First-principles data

Calculations on Ni$_{9}$Pt$_{2}$Pd in #123 with PW91 yield a magnetic moment per atom of 0.6 μB/atom. Calculations on Co$_{2}$Ag in #139 (-3.6% biaxial strain in the (001) plane, other dimensions held) with DFT (PBEsol) yield a near-Fermi-level density of states (DOS, window half-width ≈ 0.2 eV) of 0.810 states/eV per atom, an average electron speed at the Fermi level of 3.718 10⁵ m/s, a spin polarisation in the vicinity of the Fermi level of -58.05 %, a highest spin magnetic moment among all atomic sites of 1.516 μB, a strain energy of 40.12 meV per atom and an average of the two in-plane principal stresses (tension taken as positive) of -15.73 GPa. With SevenNet-0 (machine-learned potential), we obtain for La$_{2}$Y$_{3}$LuO$_{9}$ in #8 a bulk modulus B of 124 GPa. With MACE-MPA-0 (machine-learned potential), we obtain for NaNdZr$_{2}$O$_{6}$ in #225 a G$_{H}$ of 79.56 GPa, a VRH Young's modulus of 206.1 GPa, an elastic modulus C$_{11}$ of 337.5 GPa, an elastic modulus C$_{12}$ of 82.74 GPa, an elastic modulus C$_{44}$ of 57.49 GPa and a Voigt-Reuss-Hill Poisson ratio ν$_{VRH}$ of 0.295. With GW (G0W0@PBE), we obtain for calcium cyanamide in #166 a theoretical bandgap energy of 5.5 eV. With DFT (PBEsol), we obtain for FePtNi$_{4}$ in #156 (-0.5% biaxial strain in the (0001) plane) a near-Fermi-level density of states (DOS, window half-width ≈ 0.2 eV) of 1.386 states/eV per atom, a spin polarisation in the vicinity of the Fermi level of -72.69 %, a highest spin magnetic moment among all atomic sites of 2.497 μB, a strain energy of 0.730 meV per atom and an average of the two in-plane principal stresses (tension taken as positive) of -2.323 GPa. With DFT (PBEsol), we obtain for LiMg2Mn3O8 in R3m (at 15 GPa) an a-axis length of 5.584 Å, a lattice parameter c of 14.07 Å, a mass density of 4.567 g/cm^3, a mean NN distance of 1.875 Å, a shortest Mn nearest-neighbour distance of 1.867 Å and a first-shell Mn bond distance (max.) of 1.920 Å. With HSE06 hybrid DFT, we obtain for Zn$_{2}$NiO$_{3}$ in #164 a highest spin magnetic moment among all atomic sites of 1.706 μB. Calculations on a sheet of PdTaNbSe$_{6}$ (+1.2% biaxial strain in its plane) with DFT (PBE) yield a work function φ of 5.3 eV. With DFT (PBE), we obtain for cubic zirconia (remark: doubtful: it includes the strain energy of another functional's geometry) a ΔH$_{f}$ of -3.3 eV per atom. In the lab, ZrO2 (baddeleyite, P21/c) shows a formation enthalpy of -1097.5 kJ/mol (298.15 K). Calculations on palladium ditelluride in #205 (at 3 GPa) with MACE-MPA-0 (machine-learned potential) yield a volume per atom of 24 Å³ per atom. In experiments on PdTe2 (P-3m1) at ambient pressure, the volume is 23.90 Å³/atom (113 K, diffraction). With DFT-LDA, we obtain for NaTl-type LiIn an average electron speed at the Fermi level of 5.930 10⁵ m/s. Calculations on trigonal BaSi2 in P-3m1 with WC (remark: without LO-TO splitting) yield a maximum zone-center phonon frequency (no LO-TO splitting) of 406 cm-1. Experimentally, BaSi2 (orthorhombic, Pnma) has a highest zone-centre phonon of 486 cm⁻¹ (film, Raman microscopy). Calculations on wurtzite beryllium selenide in #186 with r2SCAN meta-GGA yield a G$_{H}$ of 55.62 GPa, a VRH Young's modulus of 135.4 GPa, an energy difference ΔE with respect to the zincblende phase of 7.30 meV per atom, a Voigt-Reuss-Hill Poisson ratio ν$_{VRH}$ of 0.218 and a longitudinal acoustic velocity (polycrystalline average) of 6.036 km/s. With DFT (PBE), we obtain for Y$_{2}$Ga$_{2}$AlInN$_{6}$ in #1 (+0.8% biaxial strain in the (001) plane) a volume per atom of 14 Å³ per atom. Calculations on Ce$_{2}$RuFeSi$_{2}$ in #115 with DFT-LDA (remark: doubtful: it includes the strain energy of another functional's geometry) yield a ΔH$_{f}$ of -0.6 eV per atom.